DFT results

Q: What does vdW-DF-cx give for K2NaRhF6 [Fm-3m, no. 225]?
A: The hole eff. mass (directional harmonic avg.) is 6.022 m_0.

Q: What does DFT (PBEsol) give for CsCl-type SrCd (+2.25% shear strain between [001] and [110])?
A: The average nearest-neighbor distance is 3.410 angstrom, the minimum first-shell coordination distance d_min of Cd is 3.410 angstrom and the maximum distance from Cd to its first-shell neighbors is 3.483 angstrom.

Task: estimate the rigid-ion Morse (force field) result for spinel magnesium orthogermanate (+2.25% biaxial strain in the (001) plane).
Answer: volume 10.6 Å³ per atom
In experiments on unstrained Mg2GeO4 (Fd-3m), the volume is 10.01 Å³/atom (diffraction).

Q: What does DFT (PBE) give for magnesium oxide (MgO) [Fm-3m, no. 225] (+1% biaxial strain in the (111) plane)?
A: The E(ε) − E(0) is 2.196 meV atom⁻¹ and the average in-plane stress (σxx + σyy)/2 (tensile > 0) is 3.580 GPa.

Task: estimate the DFT (PBE) result for LaRu2Si2 [I4/mmm, no. 139].
Answer: heat of formation -0.86 eV atom⁻¹

Task: estimate the hybrid DFT (HSE06) result for zincblende boron phosphide (at 6 GPa).
Answer: calculated band-gap energy 2.03 eV
As measured, BP (F-43m) at ambient pressure has a band gap of 2.1 eV.

Q: What does DFT (PBEsol) give for WC-type niobium nitride [P-6m2, no. 187] (+1% uniaxial strain along [11-20])?
A: The density of states within about 0.2 eV of the Fermi energy is 0.119 states/eV per atom, the ħω_p (directional average) is 1.687 eV, the ρ0λ averaged over transport directions is 56.18 10⁻¹⁶ Ω m², the E(ε) − E(0) is 1.729 meV atom⁻¹ and the σ (uniaxial, tension positive) is 5.096 GPa.
As measured, NbN (Fm-3m) has a plasma energy of 9.15 eV (film, Drude-Lorentz fit to a published dielectric function).

Q: What does DFT (PBEsol) give for ferroselite (iron diselenide) (at 2 GPa)?
A: The cell length a is 4.702 angstrom, the b is 5.670 angstrom, the unit-cell parameter c is 3.533 angstrom, the ρ_calc is 7.539 g/cm³, the average nearest-neighbor distance is 2.319 angstrom and the minimum first-shell coordination distance d_min of Fe is 2.319 angstrom.
Measurements on FeSe2 (Pnnm) find a = 4.8, b = 5.782, c = 3.583 Å (diffraction, on the paper's own axes). Measurements on FeSe2 (Pnnm) at ambient pressure find a density of 7.134 g/cm³ (300 K).

Q: What does DFT (PBEsol) give for ScAuGe [P63mc, no. 186] (+1% biaxial strain in the (0001) plane)?
A: The ħω_p (directional average) is 1.598 eV, the basal-plane Drude plasma energy ħω_p is 1.757 eV, the bare c-axis plasma frequency ωp,c is 1.220 eV, the ρ0λ averaged over transport directions is 73.14 10⁻¹⁶ Ω m², the ρλ perpendicular to the c-axis is 70.11 10⁻¹⁶ Ω m² and the c-axis resistivity scaling figure of merit (ρ0λ) is 80.06 10⁻¹⁶ Ω m².

Q: What does DFT (PBEsol) give for ordered Sc0.5Al0.5N [P-4m2, no. 115]?
A: The min. optical phonon freq. at Γ (imag. as negative) is 268.6 cm^-1, the lattice thermal conductivity at room temperature, averaged over x, y and z is 83.24 W m-1 K-1, the κL (⊥ c, 300 K) is 95.79 W m-1 K-1, the c-axis component of the lattice thermal conductivity tensor at room temperature is 58.13 W m-1 K-1 and the directionally averaged lattice thermal conductivity at room temperature without isotope scattering is 83.30 W m-1 K-1.

Q: What does GW (G0W0 from PBE) give for antifluorite sodium selenide (at 0.5 GPa)?
A: The calculated band-gap energy is 3.72 eV.

Task: estimate the PBEsol on HSE06 bands+SOC result for ordered Sc0.5Ga0.5N [P3m1, no. 156] (+3% biaxial strain in the (0001) plane).
Answer: directionally averaged electron mobility at room temperature 498.5 cm² V⁻¹ s⁻¹, mean μe in the strained plane at room temperature 626.3 cm² V⁻¹ s⁻¹, electron mobility μ⊥ (perpendicular to the strained plane, T = 300 K) 242.9 cm² V⁻¹ s⁻¹, orientation-averaged mobility of holes at room temperature 20.27 cm² V⁻¹ s⁻¹, mean mobility of holes parallel to the strained plane at room temperature 11.19 cm² V⁻¹ s⁻¹ and hole mobility μ⊥ at room temperature (perpendicular to the strain plane) 38.42 cm² V⁻¹ s⁻¹